Calculated properties

## orthorhombic Ca$_{2}$MgPAs (Cmc2$_{1}$, #36), (010) face, 7.9 Å thick layer
r²SCAN results
calculated lowest direct bandgap: 1.488 eV

## Pb2SnSSe2 (Imm2)
HSEsol results
calculated lowest direct bandgap: 0.286 eV

## monoclinic SrSbS$_{2}$I (P2$_{1}$/m, #11), (110) face, 12.6 Å thick layer
HSE results
remark: doubtful: the cells may differ in a second way, such as a distortion that only some of them made, so their differences needn't come from the stated change
calculated lowest direct bandgap: 2.836 eV

## monoclinic InSnI$_{3}$ (C2/m, #12), (110) face, 12.9 Å thick layer
r²SCAN results
calculated lowest direct bandgap: 2.013 eV

## ZrSnS4 (Pmn21), sheet, 1 layer
HSE results
calculated lowest direct bandgap: 1.822 eV
directionally averaged hole effective mass (harmonic mean): 0.354 m_e

## tetragonal SrTe$_{2}$ (I4/mcm, #140), (100) face, 13.8 Å thick layer
r2SCAN+SOC results
calculated lowest direct bandgap: 1.297 eV

## orthorhombic CsCu$_{5}$Se$_{3}$ (Pmma, #51), (100) face, 14.9 Å thick layer
HSE results
calculated lowest direct bandgap: 0.797 eV
experiment: bulk CsCu5Se3 (Pmma): band gap 1.4 eV (optical absorption)

## hexagonal Ca$_{2}$Zn$_{2}$SiGe (P$\bar{6}$m2, #187), (11$\bar{2}$0) face, 4.2 Å thick layer
HSEsol results
calculated lowest direct bandgap: 0.405 eV

## LaPbSbO6 (P312), (11-20) surface, 5.5 Å film
HSE results
calculated lowest direct bandgap: 3.128 eV

## antifluorite Li2S (Fm-3m), (110) surface, 16.1 Å film
HSE06@PBE results
calculated lowest direct bandgap: 4.474 eV

## Cs3ReO4 (I-42m), (100) surface, 6.7 Å film
GGA-PBEsol results
calculated lowest direct bandgap: 1.165 eV

## foordite tin niobate
HSE results
calculated lowest direct bandgap: 2.808 eV

## MgZnSSe (P63mc), (10-10) surface, 3.5 Å film
HSE results
calculated lowest direct bandgap: 3.859 eV

## orthorhombic InAl$_{2}$As$_{3}$ (Pmn2$_{1}$, #31), (010) face, 12.4 Å thick layer
HSE results
calculated lowest direct bandgap: 1.967 eV

## orthorhombic ordered Sn$_{0.25}$Si$_{0.75}$ (Pmmn, #59), (100) face, slab thickness 6.0 Å, H-passivated
HSE results
calculated lowest direct bandgap: 2.127 eV

## monoclinic InGa$_{4}$AsSb$_{4}$ (Cm, #8), (010) face, 8.6 Å thick layer
HISS results
calculated lowest direct bandgap: 1.621 eV

## orthorhombic ordered K$_{0.5}$Na$_{0.5}$C (Pnma, #62)
HSE results
calculated lowest direct bandgap: 5.552 eV
directionally averaged hole effective mass (harmonic mean): 1.976 m_e

## KGeF$_{3}$, (100) surface slab, ~14 Å thick, indexed on the ordered crystal's axes, outermost K replaced by Cs
GGA-PBEsol results
calculated lowest direct bandgap: 3.458 eV

## trigonal ordered InTe$_{0.5}$Se$_{0.5}$ (P$\bar{3}$m1, #164), two-dimensional crystal, 1 ML
HSEsol results
calculated lowest direct bandgap: 1.834 eV

## tetragonal red copper oxide (P4$_{3}$2$_{1}$2, #96)
HISS results
calculated lowest direct bandgap: 1.653 eV
experiment: Cu2O (Pn-3m): band gap 2.17 eV (300 K, direct)

## trigonal ScAg$_{2}$InO$_{4}$ (P$\bar{3}$m1, #164), (10$\bar{1}$0) face, 14.0 Å thick layer
HSE results
calculated lowest direct bandgap: 2.535 eV

## monoclinic Ga$_{6}$Te$_{2}$Se$_{3}$S (Cm, #8)
LDA results
calculated lowest direct bandgap: 1.059 eV

## monoclinic InGa$_{5}$Te$_{3}$Se$_{3}$ (Cm, #8), two-dimensional crystal, 1 ML
HSE06+D3 results
calculated lowest direct bandgap: 2.390 eV

## sodium monophosphide, (001) surface slab, thickness ≈ 10 Å, K substituted for the outermost Na
HSEsol results
calculated lowest direct bandgap: 1.168 eV

## orthorhombic K$_{2}$Ag$_{2}$GeSe$_{4}$ (Fddd, #70)
HSE results
calculated lowest direct bandgap: 2.198 eV

## orthorhombic Sr$_{2}$HfTe$_{4}$ (Pbam, #55), (010) face, 19.7 Å thick layer
N12-SX results
calculated lowest direct bandgap: 1.326 eV

## rhombohedral KBiSTe (R3m, #160), (11$\bar{2}$0) face, 4.3 Å thick layer
GW (G0W0 from r2SCAN) results
calculated lowest direct bandgap: 4.107 eV

## trigonal ordered Al$_{0.5}$Ga$_{0.5}$N (P3m1, #156), (11$\bar{2}$0) face, 6.3 Å thick layer
HSE06@PBE results
calculated lowest direct bandgap: 3.505 eV

## Tl2PtCl4Br2 (I4/mmm, no. 139)
HSE results
calculated lowest direct bandgap: 2.654 eV
directionally averaged hole effective mass (harmonic mean): 1.101 m_e

## monoclinic ordered PbS$_{0.75}$Se$_{0.25}$ (P2$_{1}$/m, #11)
HSE results
calculated lowest direct bandgap: 0.829 eV

## tetragonal ordered Rb$_{0.8}$K$_{0.2}$I (I4/mmm, #139), (100) face, 10.2 Å thick layer
N12 results
calculated lowest direct bandgap: 3.314 eV

## monoclinic ordered W$_{0.5}$Mo$_{0.5}$S$_{2}$ (Pc, #7)
LDA results
calculated lowest direct bandgap: 1.563 eV
experiment: W0.5Mo0.5S2 (alloy, 2H, P63/mmc): smallest direct gap 1.94 eV (80 K, reflectance spectroscopy)